DFT results

1. Cu3Au-type GeMn3, -2% (001) biaxial strain: LAK (remark: doubtful) atomic volume 15.7 Å3/atom
2. Ga2Zn [C2/m]: PET-OMAD-S (machine-learned potential) atomic volume 16.5 Å3/atom
3. B2Al2NAs3 [C2]: r2SCAN meta-GGA atomic volume 14.8 Å3/atom
4. Au5Mn [P-62m], pressurized to 6 GPa: HSE06 hybrid DFT atomic volume 16.7 Å3/atom
5. NiRuY2Zn [Imm2], -2% (001) biaxial strain: MACE-MPA-0 (machine-learned potential) atomic volume 19.2 Å3/atom
6. CuMo2Nb [Ama2]: r2SCAN meta-GGA atomic volume 15.2 Å3/atom
7. Cu2Se4SiZn [I-42m]: DFT (PBEsol) atomic volume 20.7 Å3/atom
8. GeW3 [P4/mmm]: r2SCAN meta-GGA atomic volume 15.5 Å3/atom
9. chalcopyrite MgN2Si, +3% (001) biaxial strain: r2SCAN meta-GGA atomic volume 10.7 Å3/atom
10. MoBr6 [P-31m], at 3 GPa: r2SCAN+D3(BJ) atomic volume 25.7 Å3/atom
11. BrCa2H3 [P-3m1]: SOGGA atomic volume 14.3 Å3/atom
12. AuScTe2 [I-42d]: PET-MAD-S 1.6+D3(BJ) (machine-learned potential) atomic volume 32.5 Å3/atom
13. In4O8Sn [C2/m]: DFT (PBEsol) atomic volume 14.3 Å3/atom
14. LiNbO3-type ZnGeO3 [R3c]: PET-OMAD-S+D3(BJ) (machine-learned potential) atomic volume 9.4 Å3/atom
15. V3Fe [Pm-3n], -0.75% biaxial strain in the (001) plane: DFT (PBEsol) atomic volume 12.0 Å3/atom
16. ordered In0.25Al0.75Sb0.5As0.5 [Amm2]: r2SCAN meta-GGA atomic volume 27.4 Å3/atom
17. N3WZr2 [P-3m1]: r2SCAN meta-GGA atomic volume 11.3 Å3/atom
18. ordered PbCdS0.5Se1.5 [Pm]: optPBE-vdW atomic volume 26.4 Å3/atom
19. AuCu2PS4 [I-42m]: r2SCAN+D4 atomic volume 18.0 Å3/atom
20. WNiSi2 [Cm]: r2SCAN meta-GGA atomic volume 12.8 Å3/atom
21. CO3Rb [R-3c]: r2SCAN+SOC atomic volume 20.2 Å3/atom; vs experiment: CO3Rb (P21/c): volume 15.37 Å³/atom (diffraction)
22. Cu2InMg3 [P4/mmm], +0.75% (001) biaxial strain: DFT (PBEsol) atomic volume 17.6 Å3/atom
23. I2O2Pb2Zn [C2/m]: r2SCAN+rVV10 atomic volume 23.9 Å3/atom
24. La4Rh4AgAu [C2/m]: PET-OMat-S (machine-learned potential) atomic volume 23.8 Å3/atom